First-principles data

formula; space group; case; experiment; theory; result
MgGe2As2Se2; No. 166; -; -; r²SCAN+rVV10; volume 23.9 Å³ per atom
Pb7Bi4Te11Se2; No. 2; temperature: 300; -; Boltzmann equation in r²SCAN+rVV10; "mean lattice thermal conductivity at 300 K by the Boltzmann equation in r2SCAN 0.65 W/(m K); lattice thermal conductivity in its worst direction at 300 K by the Boltzmann equation in r2SCAN 0.58 W/(m K); ratio of the best direction's lattice thermal conductivity to the worst's at 300 K by the Boltzmann equation in r2SCAN 1.25; mean width of the phonons, as a share of their frequency, at 300 K by the Boltzmann equation in r2SCAN 5.24 %; share of the lattice thermal conductivity that is tunnelling between modes at 300 K by the Boltzmann equation in r2SCAN 36.50 %"
(OF2)(PF5); No. 6; -; -; DFT-HSE06; calculated band gap 6.19 eV
Cu2AuTaTe4; P-42m; temperature: 900, bands: hse06, carriers: electrons, doping: 19; -; strained cells' stresses (r²SCAN+rVV10); longitudinal modulus, as AMSET was given it 67 GPa
LaMg3; No. 225; -; -; DFT-r2SCAN; net moment 0.00 μB per atom
ZrVGe; No. 139; -; -; DFT-r2SCAN; "shear modulus 85 GPa; Young's modulus 211 GPa"
Ti3ON; No. 44; treated as non-magnetic; -; DFT-r2SCAN; energy of formation -1.94 eV per atom
ScNbO4; No. 119; -; ScNbO4 (monoclinic wolframite-type, P2/c): band gap = 4.8 eV (powder, UV-vis diffuse reflectance); DFT-HSE06; calculated band gap 3.55 eV
In5Ga2; No. 72; -; -; DFT-r2SCAN; "shear modulus 4 GPa; Young's modulus 12 GPa"
AgScO2; No. 33; -; AgScO2 (R-3m): optical gap = 3.8 eV (powder, diffuse reflectance); an optimally tuned hybrid with spin-orbit coupling; calculated band gap 3.79 eV
Cu2MgZrO4; C2/m; -; -; DFT-r2SCAN; energy of formation -2.27 eV per atom
KBa3VAs4; No. 218; -; -; DFT-r2SCAN; net moment 0.00 μB per atom
Sc3CdN; No. 221; -; -; DFT-r2SCAN; "density 4.91 g/cm³; energy above competing phases -99 meV/atom; cohesive energy 4.71 eV/atom; states at Fermi level 0.16 per eV per atom"
SiBS3; Cmc21; -; -; HSE06+D3; "calculated least direct gap 2.54 eV; density 2.91 g/cm³; energy above competing phases 41 meV/atom"
La5AsS4; No. 139; -; -; linear response in r²SCAN; electron-phonon coupling λ in r2SCAN, with any correction for spin-orbit coupling 0.35
La2AsTe; No. 166; spin-orbit: if heavy; -; the bands' velocities (r²SCAN, with PBEsol's spin-orbit correction); plasma energy in r2SCAN 3.55 eV